First-principles data

## SeCl4 (C2/c)
RPBE results
remark: it relaxed far from the starting structure
E_form: -0.32 eV/atom
experimental value: formation enthalpy = -183 kJ/mol, or -0.379 eV/atom (298 K)

## lithium tungstate-I
DFT-LDA results
E_form: -2.48 eV/atom
experimental value: formation enthalpy = -1603.7 kJ/mol, or -2.3745 eV/atom (hexagonal, 298 K)

## B2 ScAg
PET-OMat (a learned potential that was trained on PBE), at its own relaxed structure and not DFT's results
E_form: -0.28 eV/atom
experimental value: formation enthalpy = -52.5 kJ/mol

## monoclinic Y2Mo4O15 (P21/c)
r2SCAN+D4 results
E_form: -2.63 eV/atom

## K3Ta2AsS11 (Cc)
PBE0 results
E_form: -0.94 eV/atom

## rock-salt terbium nitride
HSE06 hybrid DFT results
E_form: -1.75 eV/atom
experimental value: formation enthalpy = -350 kJ/mol (powder, 298 K, oxide melt solution calorimetry)

## D024 TiPd3
rVV10 results
E_form: -0.62 eV/atom
experimental value: formation enthalpy = -260 kJ/mol (powder, direct synthesis calorimetry)

## orthorhombic dysprosium orthoferrite (Pnma)
B3LYP results
E_form: -2.86 eV/atom
experimental value: formation enthalpy = -1370 kJ/mol (298.15 K, solid-state electrochemical cells and DSC)